{"formula": "Nb4AlC3", "sg": "P63/mmc", "case": "at 8 GPa", "xc": "GGA-PBEsol", "average volume per atom [Å3/atom]": 12.3}
{"formula": "Zr7P4O8", "sg": "P-1", "case": "+0.5% [010] uniaxial strain", "xc": "r²SCAN", "average volume per atom [Å3/atom]": 16.2}
{"formula": "NaMgAs", "sg": "P4/nmm", "case": "+1.5% uniaxial strain along [001], other dimensions held", "xc": "GGA-PBE", "lowest zone-center optical phonon frequency (negative if imaginary) [cm^-1]": 80.34}
{"formula": "LiBaAs", "sg": "P-6m2", "xc": "GGA-PBEsol", "lowest zone-center optical phonon frequency (negative if imaginary) [cm^-1]": 78.59}
{"formula": "Bi2Cr2O7", "sg": "Fd-3m", "xc": "PBE+U", "cell length a [Å]": 10.67}
{"formula": "ZnSiPAs", "sg": "P3m1", "xc": "PET-OMAD-S (machine-learned potential)", "E_f [eV atom⁻¹]": -0.17}
{"formula": "SiGa", "sg": "I-4m2", "case": "lattice fixed to that of SiSn", "xc": "r²SCAN", "density of electronic states g(E) within roughly 0.2 eV on either side of the Fermi level [states/eV per atom]": 0.528, "mean Fermi speed [10⁵ m/s]": 9.836}
{"formula": "Na2Si2O5", "sg": "P4/mmm", "case": "-1% biaxial strain in the (100) plane", "xc": "DFT-LDA", "E(ε) − E(0) [meV/atom]": 0.006, "⟨σ∥⟩ (tension positive) [GPa]": -0.462}
{"formula": "VTaO4", "sg": "Cmc21", "xc": "GGA-PBE", "largest on-site spin moment [μ_B]": 1.822}
{"formula": "PbSrTi2O6", "sg": "P4/mmm", "xc": "DFT-LDA", "computed minimum direct band gap [eV]": 1.571}
{"formula": "BaSrMn2O6", "sg": "P-6m2", "case": "+1.2% [1-100] uniaxial strain", "xc": "r²SCAN", "remark": "not the ground state", "average Poisson strain [%]": -0.247}
{"formula": "GdYBr6", "case": "2D form", "xc": "GGA-PBE", "ionization energy [eV]": 7.55}
{"formula": "Ca2TiSnO6", "sg": "P4/mmm", "xc": "GGA-PBEsol", "hole effective mass (harmonic mean over directions) [m_0]": 1.125}
{"formula": "BiSbSe3", "sg": "R3m", "xc": "r2SCAN+D3(BJ)", "hole effective mass (harmonic mean over directions) [m_0]": 0.243, "Voigt–Reuss–Hill shear modulus [GPa]": 21.69, "modulus of elasticity (Hill average) [GPa]": 53.93, "single-crystal elastic constant C11 [GPa]": 88.70, "single-crystal elastic constant C12 [GPa]": 25.38}
{"formula": "CoNb3S6", "sg": "P6322", "case": "+1.5% biaxial strain in the (0001) plane", "xc": "SevenNet-0 (machine-learned potential)", "E(ε) − E(0) [meV/atom]": 5.306, "⟨σ∥⟩ (tension positive) [GPa]": 3.268}
{"formula": "BiO2", "sg": "P42/mnm", "case": "started as Imma", "xc": "WC", "remark": "doubtful: it includes the strain energy of another functional's geometry", "relative energy (fluorite-type polymorph taken as zero) [meV/atom]": -60.01}
{"formula": "HfTa3O8", "sg": "P4/mmm", "xc": "GGA-PBE", "average volume per atom [Å3/atom]": 10.6}
{"formula": "K2Ag2SeTe", "sg": "P4mm", "case": "+2% equibiaxial strain in (001)", "xc": "PET-OMat-S (machine-learned potential)", "average volume per atom [Å3/atom]": 29.7}
{"formula": "zinc-blende ZnS", "sg": "F-43m", "case": "+0.75% uniaxial strain along [111]", "xc": "GGA-PBEsol", "average volume per atom [Å3/atom]": 19.3, "experimental value": "unstrained ZnS (F-43m): volume = 19.78 Å³/atom (diffraction)"}
{"formula": "Mg3ZnS4", "sg": "C2/m", "xc": "r²SCAN", "cell length a [Å]": 12.10, "unit cell dimension b [Å]": 3.650, "c lattice constant [Å]": 6.327, "theoretical density [g cm⁻³]": 3.217, "mean nearest-neighbor separation [Å]": 2.566, "∠(a, c) of the conventional cell [degrees]": 99.92}
{"formula": "YScAl2N4", "sg": "R-3m", "xc": "PET-OMAD-S+D3(BJ) (machine-learned potential)", "E_f [eV atom⁻¹]": -1.65}
{"formula": "rutile SnO2", "xc": "rigid-ion Morse (force field)", "average volume per atom [Å3/atom]": 12.0, "experimental value": "volume = 11.97 Å³/atom (diffraction)"}
{"formula": "InGa4P5", "sg": "R3m", "xc": "GGA-PBE", "average volume per atom [Å3/atom]": 22.0}
{"formula": "MgCo2O3", "sg": "Immm", "xc": "r²SCAN", "net magnetization [μB/atom]": 0.00}
{"formula": "Bi4MnGa7O18", "sg": "P2", "xc": "PBE+U", "cell length a [Å]": 7.994, "unit cell dimension b [Å]": 5.995, "c lattice constant [Å]": 8.566, "∠(a, c) of the conventional cell [degrees]": 90.80}
{"formula": "Ce2Pt2CdPb", "sg": "Cm", "case": "+4.5% equibiaxial strain in (001)", "xc": "MACE-MPA-0 (machine-learned potential)", "average volume per atom [Å3/atom]": 26.1}
{"formula": "SiO2", "sg": "Pna21", "case": "+3.6% uniaxial strain along [001], other dimensions held", "xc": "GGA-PBEsol", "remark": "doubtful", "hole effective mass (harmonic mean over directions) [m_0]": 2.720}
{"formula": "TaAsCl", "sg": "P63mc", "xc": "PBE+D3(BJ)", "theoretical density [g cm⁻³]": 8.246, "mean nearest-neighbor separation [Å]": 2.583}
{"formula": "GaVO4", "sg": "Cmmm", "xc": "PET-MAD-S 1.6 (machine-learned potential)", "average volume per atom [Å3/atom]": 9.8}
{"formula": "Rb3CoNiO4", "sg": "Cmcm", "xc": "r²SCAN", "largest on-site spin moment [μ_B]": 1.620}
{"formula": "TaTiW5Mo", "sg": "R3m", "xc": "PET-OMat-S (machine-learned potential)", "lowest zone-center optical phonon frequency (negative if imaginary) [cm^-1]": 114.5}
{"formula": "In3AlSb4", "sg": "Pmmm", "xc": "rSCAN", "computed band gap [eV]": 0.00}